Calculated properties

According to PBE0, Cs₃RbH₄ in Pm3̄m has a computed band gap of 3.03 eV. At the hybrid DFT (HSE06) level, cubic barium titanium oxide shows a computed band gap of 3.13 eV. Experimentally, it has a band gap of 3.41 eV (thermal gap from high-temperature equilibrium conductivity (above 600 C), conductivity minimum vs PO2). According to DFT-PBE, a sheet of 2H-tungsten telluride in P6₃/mmc (1 layer) has a computed band gap of 1.11 eV. Experimentally, WTe2 (1T', 6-layer polytype) has a band gap of 0.06 eV (quantum spin Hall monolayer on bilayer graphene/6H-SiC, ARPES). At the DFT (LDA) level, Co₃Si (0001) in P6₃/mmc (7.9 Å film) shows a computed band gap of 0.00 eV. Experiment gives bulk Co3Si (phase not stated) a band gap of 0 eV (metallic, no gap). At the PBE0@PBE level, trirutile magnesium antimonate shows a computed band gap of 3.95 eV. In the lab, MgSb2O6 (P42/mnm) shows an optical gap of 4.3 eV (powder, optical). According to GW (G₀W₀@PBE), ScAlBr₂Cl₄ in P1̄ has a computed band gap of 4.43 eV. According to optB88-vdW, tetragonal lanthanum orthoniobate has a computed band gap of 4.14 eV. In experiments on LaNbO4 (monoclinic fergusonite, C2/c), the band gap is 4.35 eV (powder, UV-vis diffuse reflectance). At the PBE0@PBE level, the (11-20) surface of Al2AsSb in R3m (8.5 Å film) shows a computed band gap of 2.14 eV. At the DFT-PBEsol level, B1 zinc(II) oxide shows a computed band gap of 0.89 eV. Measurements on ZnO (hexagonal, P63mc) find a band gap of 3.3 eV. According to DFT (LDA), a sheet of boron nitride (BN) has a computed band gap of 4.60 eV. At the HSE06+D3(BJ) level, SiGe3O8 in P-4m2 shows a computed band gap of 5.25 eV. According to HSE06@PBE, LiGeNO in Pca2₁ has a computed band gap of 5.02 eV.